Task: estimate the r2SCAN result for CsScTe2 (Cmcm).
Answer: a-axis lattice constant 4.358 Å, unit cell dimension b 7.542 Å, unit-cell edge length c 17.67 Å, mass per unit volume 4.953 g cm⁻³, average nearest-neighbor distance 3.179 Å and mean Cs–neighbor distance (6 nearest neighbors) 3.778 Å

Q: What does SOGGA give for a neutral francium monovacancy in FrInO₂ (I4̄2d, No. 122) (32-atom cell, chemical potentials of the pure elements) (remark: doubtful: it includes the strain energy of another functional's geometry)?
A: The E_form is 3.55 eV.

Task: estimate the OFR2 result for a (101) film of Ir3Si (about 11 Å thick, with Pt for the outermost Ir).
Answer: workfunction 5.11 eV

Task: estimate the r²SCAN+D3(BJ) result for selenium incorporated on the sulfur sublattice (site 1 of 4) in WSnS₂Te₂ (P1, No. 1) (on 1 of 8 sublattice sites).
Answer: density of states within about 0.4 eV of the Fermi energy 0.304 states/eV per atom

Q: What does LDA give for Ti₂N (P3̄1m, No. 162) (remark: doubtful: it includes the strain energy of another functional's geometry)?
A: The heat of formation is -1.61 eV atom⁻¹.
In experiments on Ti2N (P42/mnm), the formation enthalpy is -397.4 kJ/mol, or -1.373 eV/atom (handbook value quoted as experimental).

Q: What does HSE06 give for the (100) Au₇CuAl₂ surface (I4/mmm, No. 139) (slab thickness = 8.3 Å)?
A: The workfunction is 4.74 eV.

Q: What does r2SCAN give for Ta₃NbZn₁₂ (P6̄m2, No. 187)?
A: The mass per unit volume is 9.519 g cm⁻³, the average nearest-neighbor distance is 2.712 Å, the a-axis lattice constant is 5.683 Å, the unit-cell edge length c is 8.859 Å, the mean Ta–neighbor distance (12 nearest neighbors) is 2.843 Å and the mean Nb–neighbor distance (12 nearest neighbors) is 2.844 Å.

Q: What does LDA give for the (001) Fe₂IrRh₆ surface (C2/m, No. 12) (slab thickness = 19.3 Å) (remark: doubtful: it includes the strain energy of another functional's geometry)?
A: The surface energy γ is 2.87 J/m2.

Task: estimate the HSE06 result for Zn₃STe₂ (Cc, No. 9).
Answer: mean Te–neighbor distance (4 nearest neighbors) 2.650 Å

Q: What does SOGGA give for HfZr₅Ga₂O₂ (Amm2, No. 38)?
A: The density of states within about 0.4 eV of the Fermi energy is 0.553 states/eV per atom and the ΔH_mix relative to Zr₃GaO (Cmcm) and Hf₃GaO (Cmcm) is -1.113 meV/atom.

Task: estimate the HSE06 result for Sn substituting for In (7-fold site) in Sr3Au2In7 (C2/m) (1 in 21).
Answer: ΔE_sub 0.04 eV

Q: What does PBEsol give for a neutral Nb vacancy in Rb3NbSeTe3 (R3m) (32-atom cell)?
A: The total magnetic moment per cell is 1 μB and the largest atomic spin magnetic moment is 0.110 μB.